Cu₁₆Cd₈Sn₇MoTe₃₂ [I4̄2m, #121] was studied in HSE06 hybrid DFT, where its theoretical VBM–CBM gap equals 0.8 eV.
Within the study of a defect (r²SCAN, against HSE06's band edges), an O vacancy in LaBiO₃ [R3c, #161] is found to have a formation energy of V_O at midgap in the O-poor limit of 1.54 eV.
Within r2SCAN meta-GGA, c-TiS₂ is found to have a volume of 20 Å³ per atom. Experimentally, TiS2 (C2/m) has a volume of 39.12 Å³/atom (diffraction).
Within r2SCAN meta-GGA, a (103)-oriented surface of inverse spinel Zn₂SnO₄ [P4₃22, #95] (remark: may be polar) is found to have a specific surface energy of 1.4 J m-2.